PBEsol run on ScBiO4 [P2/c] finished: ΔEf = -2.0 eV atom⁻¹
PBEsol run on Zr2Al3 [Fdd2] finished: ΔEf = -0.5 eV atom⁻¹; vs experimental value: formation enthalpy -270 kJ/mol (Knudsen effusion)
r2SCAN+D3(BJ) run on Ti2AsPSe8 [C2/m] finished: ΔEf = -0.6 eV atom⁻¹
PBEsol run on BaMgAuSiGe [C2221] (remark: doubtful: it relaxed to a cell whose proportions differ from the given one's by over 8%) finished: ΔEf = -0.5 eV atom⁻¹
HSE06 run on GeGaF5 [C2/c] (remark: doubtful: it includes the strain energy of another functional's geometry) finished: ΔEf = -2.4 eV atom⁻¹
r2SCAN run on CoGa2 [Fddd] finished: ΔEf = -0.2 eV atom⁻¹
LAK run on Sr4Mg4Ga3Sn [Pm] (remark: doubtful: it includes the strain energy of another functional's geometry) finished: ΔEf = -0.4 eV atom⁻¹
SevenNet-0 (machine-learned potential) run on MgPt5Zn4 [P4/mmm] finished: ΔEf = -0.6 eV atom⁻¹
GAM run on Ca3ScNBiSb [C2/c] finished: ΔEf = -0.6 eV atom⁻¹
SevenNet-0 (machine-learned potential) run on Sn8As6SeS [Immm] finished: ΔEf = -0.2 eV atom⁻¹
PBEsol run on TaNbMo2Co10Al2 [Imm2] finished: ΔEf = -0.2 eV atom⁻¹
r2SCAN run on RbCuO2 [Cmcm] finished: ΔEf = -1.1 eV atom⁻¹